First-principles data

| Formula | Space group | System | Theory | Atomic volume [Å^3/atom] | measured |
|---|---|---|---|---|---|
| Hf2SnO6 | P42/mnm | - | DFT (r2SCAN) | 12 | - |
| monoclinic MnCrO4 | P2_1/c | - | PBE+U | 10 | MnCrO4 (Cmcm): volume 12.84 Å³/atom (298 K, diffraction) |
| orthorhombic RbCa2InBr6 | Pmn2_1 | - | r²SCAN+rVV10 | 33 | - |
| rhombohedral BaSc2Si2O8 | R-3 | - | DFT (r2SCAN) | 13 | - |
| tetragonal Eu3S2F4 | I4/mmm | - | DFT (r2SCAN) | 17 | - |
| BiIrS3 | Pnma | - | r²SCAN+rVV10 | 20 | - |
| tetragonal Rb2PdH4 | P4_2/mnm | - | DFT-PBE | 22 | volume 20.60 Å³/atom (diffraction) |
| rhombohedral CsNdTe2 | R-3m | - | DFT-PBE | 42 | volume 40.78 Å³/atom (diffraction) |
| tetragonal Nb5Se2 | I4/mmm | - | DFT (r2SCAN) | 19 | - |
| orthorhombic Cu3MnSe2S2 | Cmm2 | - | DFT (r2SCAN) | 21 | - |
| monoclinic La3N2Br3 | C2/m | - | hybrid DFT (HSE06) | 28 | - |
| tetragonal BaTh2SeS4 | I4/mcm | - | DFT (r2SCAN) | 27 | - |
| hexagonal LuNiSn | P-62m | - | DFT-PBE | 19 | - |
| MgP2 | Pna21 | - | DFT (r2SCAN) | 23 | - |
| triclinic Rb2Os2Mo6O27 | P-1 | - | r²SCAN+U | 18 | - |
| tetragonal TiWBr6 | P4_2/m | - | r²SCAN+U | 34 | - |
| tetragonal Eu2Rh3IrAs4 | P-4m2 | - | DFT (r2SCAN) | 19 | - |
| hexagonal LiBaPO4 | P6_3 | - | hybrid DFT (HSE06) | 14 | - |
| tetragonal Na2CrO4 | I-4 | - | DFT (r2SCAN) | 15 | Na2CrO4 (Cmcm): volume 13.84 Å³/atom (diffraction) |
| monoclinic CaFeO2Cl | P2_1/m | - | r²SCAN+U | 15 | CaFeO2Cl (C2/m): volume 16.21 Å³/atom (diffraction) |
| rhombohedral YZrN | R3m | without spin polarization | rev-vdW-DF2 | 18 | - |
| cubic Tl2TeBr6 | Fm-3m | - | r²SCAN+rVV10 | 33 | Tl2TeBr6 (P4/mnc): volume 33.10 Å³/atom (diffraction) |
| monoclinic Rb2Hg2PdCl8 | C2/m | - | HSEsol | 28 | volume 27.85 Å³/atom (diffraction) |
| orthorhombic Ba2Ir4B | Imm2 | without spin polarization | DFT (r2SCAN) | 20 | - |